{"formula": "W2V2SSe7", "sg": "No. 156", "xc": "SOGGA", "remark": "doubtful: it includes the strain energy of another functional's geometry", "formation energy [eV atom⁻¹]": -0.7}
{"formula": "Nb7In", "sg": "No. 65", "case": "at p = 3 GPa", "xc": "GGA-PBEsol", "mean atomic volume [Å^3/atom]": 18}
{"formula": "RbKNaAs", "sg": "P63mc", "case": "on the lattice of RbKNaSb", "xc": "r2SCAN meta-GGA", "strong-absorption edge at α = 10 × 10⁴ cm⁻¹ [eV]": 1.678, "R at 589 nm [%]": 37.44, "refractive index n (λ = 589 nm)": 2.793, "Im(ñ) at 589 nm": 1.863, "refractive index n (λ = 193 nm)": 0.921, "Im(ñ) at 193 nm": 0.598}
{"formula": "PdCoIn4", "sg": "No. 123", "xc": "GGA-PBEsol", "DOS within ~0.2 eV of E_F [states/eV per atom]": 0.611, "polycrystalline shear modulus in the Voigt-Reuss-Hill approximation [GPa]": 33.34, "polycrystalline Young's modulus (Hill) [GPa]": 89.69, "C11 [GPa]": 140.5, "C12 [GPa]": 73.85, "C13 [GPa]": 74.68}
{"formula": "ScSb", "sg": "No. 194", "xc": "GGA-PBEsol", "calculated energy band gap [eV]": 0.0}
{"formula": "CsBrCl2", "sg": "No. 194", "xc": "GLLB-SC", "calculated smallest valence-to-conduction band gap at the same k-point [eV]": 4.707}
{"formula": "Lu2ZnGe2", "sg": "No. 71", "xc": "r2SCAN meta-GGA", "mass density [g/cm3]": 9.396, "mean nearest-neighbor separation [Å]": 2.710, "a [Å]": 4.035, "b [Å]": 5.816, "unit cell dimension c [Å]": 8.442, "mean Ge-site bond distance (CN = 3) [Å]": 2.578}
{"formula": "MgK2SiTeSe3", "sg": "No. 8", "case": "fixed MgTl2SiTeSe3 cell", "xc": "GGA-PBEsol", "median photon energy hν for optical transitions [eV]": 5.361}
{"formula": "RaSrSTe", "sg": "No. 8", "xc": "r2SCAN meta-GGA", "mean atomic volume [Å^3/atom]": 37}
{"formula": "Co2PdAl4", "sg": "Imm2", "xc": "HSE06 hybrid DFT", "calculated energy band gap [eV]": 0.0}
{"formula": "MgHgZn3Se5", "sg": "No. 44", "xc": "PET-MAD-S 1.6 (machine-learned potential)", "polycrystalline shear modulus in the Voigt-Reuss-Hill approximation [GPa]": 23.23, "polycrystalline Young's modulus (Hill) [GPa]": 61.08, "Poisson's ratio (Hill)": 0.315, "isotropic aggregate V_P [km s⁻¹]": 3.960, "polycrystalline shear wave velocity [km s⁻¹]": 2.059, "elastic-constant Debye temperature T_D [K]": 235.5}
{"formula": "InMn2Rh3", "sg": "No. 123", "case": "uniaxial strain ε = +1.6% along [001]", "xc": "LAK", "DOS within ~0.2 eV of E_F [states/eV per atom]": 0.624, "spin polarization around the Fermi energy [%]": 39.36, "maximum local spin moment [Bohr magnetons]": 4.000, "E(ε) − E(0) [meV per atom]": 1.913, "axial stress under uniaxial loading (tensile positive) [GPa]": 2.488}
{"formula": "ErZrBi", "sg": "P4/nmm", "xc": "HSE06 hybrid DFT", "remark": "doubtful", "DOS within ~0.2 eV of E_F [states/eV per atom]": 1.285}
{"formula": "CaAgGe", "sg": "P63/mmc", "xc": "PET-OMat-S (machine-learned potential)", "lowest zone-centre optic mode frequency (negative when imaginary) [1/cm]": -41.46}
{"formula": "Fe2Ni3Pd4", "sg": "No. 12", "xc": "EAM (force field)", "lowest zone-centre optic mode frequency (negative when imaginary) [1/cm]": 78.84}
{"formula": "infinite-layer SrCuO2", "xc": "mBEEF", "formation energy [eV atom⁻¹]": -1.9}
{"formula": "C10H24Cu2N4O8", "sg": "No. 2", "case": "at p = 8 GPa", "xc": "HSE06+D3(BJ)", "remark": "not the ground state", "magnetization M [μB per atom]": 0.0}
{"formula": "L12 Au3Cu", "xc": "EAM (force field)", "mean atomic volume [Å^3/atom]": 15, "observed": "volume 17.07 Å³/atom (diffraction)"}
{"formula": "Mg3Cu4Sn", "sg": "No. 139", "xc": "HSE06 hybrid DFT", "lowest zone-centre optic mode frequency (negative when imaginary) [1/cm]": 66.19}
{"formula": "Zr2PdS6", "sg": "P-1", "case": "on the lattice of Ti2PdS6", "xc": "MS-B86bl", "remark": "doubtful: the gap is so narrow that the bands may be inverted", "hole effective mass m_h* harmonically averaged over directions [mₑ]": 0.727}
{"formula": "Mn2STe", "sg": "I-42d", "xc": "r2SCAN meta-GGA", "remark": "not the ground state", "mass density [g/cm3]": 4.147, "mean nearest-neighbor separation [Å]": 2.531, "a [Å]": 6.008, "unit cell dimension c [Å]": 11.96, "mean Mn-site bond distance (CN = 2) [Å]": 2.456}
{"formula": "BaLuCuTe3", "sg": "No. 63", "xc": "B3PW91", "strong-absorption edge at α = 10 × 10⁴ cm⁻¹ [eV]": 3.395, "R at 589 nm [%]": 24.54, "refractive index n (λ = 589 nm)": 2.963, "Im(ñ) at 589 nm": 0.032, "refractive index n (λ = 193 nm)": 2.338, "Im(ñ) at 193 nm": 1.989}
{"formula": "LiMgIr8Zn2Ga4", "sg": "I4/mmm", "xc": "r2SCAN meta-GGA", "formation energy [eV atom⁻¹]": -0.4}
{"formula": "MgPb3S3Se", "sg": "No. 47", "xc": "PET-MAD-S 1.6 (machine-learned potential)", "mean atomic volume [Å^3/atom]": 25}
{"formula": "HfZnGa", "sg": "No. 194", "xc": "DFT-LDA", "calculated energy band gap [eV]": 0.0}
{"formula": "Sr2Zn4Ga3Sn", "sg": "No. 115", "case": "(110) in-plane biaxial strain of -1.2%", "xc": "GGA-PBEsol", "DOS within ~0.2 eV of E_F [states/eV per atom]": 0.350, "E(ε) − E(0) [meV per atom]": 1.916, "average in-plane normal stress (+ tensile, − compressive) [GPa]": -1.278}
{"formula": "NbVB2", "sg": "No. 2", "xc": "AM05", "DOS within ~0.4 eV of E_F [states/eV per atom]": 0.308}
{"formula": "HfZrVSe6", "sg": "No. 146", "xc": "rVV10", "DOS within ~0.2 eV of E_F [states/eV per atom]": 0.560, "spin polarization around the Fermi energy [%]": 79.19, "maximum local spin moment [Bohr magnetons]": 1.319}
{"formula": "C22H12N2O2S", "sg": "No. 2", "case": "at p = 3 GPa", "xc": "optB88-vdW", "calculated smallest valence-to-conduction band gap at the same k-point [eV]": 0.651}
{"formula": "KBi2NbO6", "sg": "No. 12", "xc": "LC-ωPBE", "calculated smallest valence-to-conduction band gap at the same k-point [eV]": 9.300}
{"formula": "Co4CuPt3", "sg": "No. 8", "xc": "MACE-MPA-0 (machine-learned potential)", "mean atomic volume [Å^3/atom]": 13}
{"formula": "L12 PuAl3", "case": "(001) in-plane biaxial strain of +4.5%", "xc": "HSE06 hybrid DFT", "remark": "doubtful: the result may have an error that comes from the set-up or the analysis", "maximum local spin moment [Bohr magnetons]": 4.762}